1. tetragonal TaVO₅ (I4mm), pressure: 2 GPa: PET-OMat-S+D3(BJ) (machine-learned potential) volume per atom 17.2 Å3/atom [experiment: TaVO5 (Pnma) at ambient pressure: volume 16.19 Å³/atom (diffraction)]
2. monoclinic Cd₄CuGaO₆ (P2/m): PBEsol volume per atom 12.1 Å3/atom
3. orthorhombic Ta₂O₅ (Pmmn), -0.5% biaxial strain parallel to (001): PBE volume per atom 14.0 Å3/atom [experiment: unstrained Ta2O5 (Pmmm): volume 12.73 Å³/atom (diffraction)]
4. trigonal CdZn₂O₃ (P3m1): r2SCAN volume per atom 13.2 Å3/atom
5. wurtzite CdTe, -3% biaxial strain parallel to (0001): Stillinger-Weber (force field) volume per atom 33.0 Å3/atom [experiment: unstrained CdTe (F-43m): volume 34.01 Å³/atom (diffraction)]
6. In2AuSb3 (P-3m1): MACE-MPA-0 (machine-learned potential) volume per atom 27.5 Å3/atom
7. SC16 GaAs: GFN1-xTB (tight binding) volume per atom 22.1 Å3/atom [experiment: GaAs (F-43m): volume 22.59 Å³/atom (diffraction)]
8. CdHgTe2 (R3m): Stillinger-Weber (force field) volume per atom 33.8 Å3/atom
9. rhombohedral InGa₅AlSb₇ (R3m), +2.4% biaxial strain parallel to (101̄0): PET-MAD-S 1.6 (machine-learned potential) volume per atom 30.8 Å3/atom
10. osbornite (TiN), +0.75% biaxial strain parallel to (110): PET-OMat-S (machine-learned potential) volume per atom 9.7 Å3/atom [experiment: unstrained TiN (Fm-3m): volume 9.51 Å³/atom (diffraction)]
11. monoclinic WMoSi₄ (P2), +1% biaxial strain parallel to (100): PBEsol volume per atom 13.5 Å3/atom
12. rhombohedral SiGe (R3m), +2.4% biaxial strain parallel to (0001): Tersoff (force field) volume per atom 22.1 Å3/atom
13. half-Heusler LuPtBi: PBE volume per atom 24.8 Å3/atom
14. WCr22C6 (Fm-3m): PBE volume per atom 10.2 Å3/atom
15. orthorhombic InAlO₃ (Imma): r2SCAN volume per atom 9.9 Å3/atom
16. hexagonal NbAs (P6̄m2): PET-OMat-S (machine-learned potential) volume per atom 17.8 Å3/atom [experiment: NbAs (I41md): volume 17.39 Å³/atom (diffraction)]
17. FePd (P63/mmc): MACE-MPA-0 (machine-learned potential) volume per atom 14.1 Å3/atom
18. Pt2Ni2GeSi3 (Pm), -2% uniaxial strain along [100]: PET-OMat-S (machine-learned potential) volume per atom 14.0 Å3/atom
19. cubic NiFe (Pm3̄m), pressure: 5 GPa: PET-OMat-S (machine-learned potential) volume per atom 10.9 Å3/atom [experiment: NiFe (P4/mmm) at ambient pressure: volume 11.49 Å³/atom (diffraction)]
20. tetragonal CoCu₂Al₆ (I4/mmm), pressure: 3 GPa: PET-MAD-S 1.6 (machine-learned potential) volume per atom 15.2 Å3/atom
21. CoIn2TiO6 (P-6m2): LDA volume per atom 11.1 Å3/atom
22. NiZnGe2O6 (C2/c): PBE+U volume per atom 11.5 Å3/atom
23. trigonal In₅GaN₆ (P3m1): GFN1-xTB (tight binding) volume per atom 16.6 Å3/atom
24. hexagonal HfWN₂ (P6̄m2), -2.4% [0001] uniaxial strain: PBE volume per atom 10.8 Å3/atom
25. Nb (Fm-3m): PBEsol volume per atom 18.3 Å3/atom [experiment: Nb (Im-3m): volume 17.98 Å³/atom (diffraction)]
26. MoSiC2 (P-4m2): LDA volume per atom 11.6 Å3/atom
27. NiMn2Te4 (Fd-3m): PBE (remark: doubtful) volume per atom 24.6 Å3/atom
28. cubic TiAs (Fm3̄m): LDA volume per atom 16.4 Å3/atom
29. rhombohedral GaAl₃PAs₃ (R3m), -1% biaxial strain parallel to (0001): PBE volume per atom 22.5 Å3/atom
30. tetragonal RbLaSn₂O₆ (P4/mmm): SevenNet-l3i5 (machine-learned potential) volume per atom 14.0 Å3/atom
31. HfNb4N5 (Immm): PET-MAD-S 1.6 (machine-learned potential) volume per atom 11.0 Å3/atom
32. orthorhombic CoPtCu₂ (Pmmm): EAM (force field) volume per atom 11.9 Å3/atom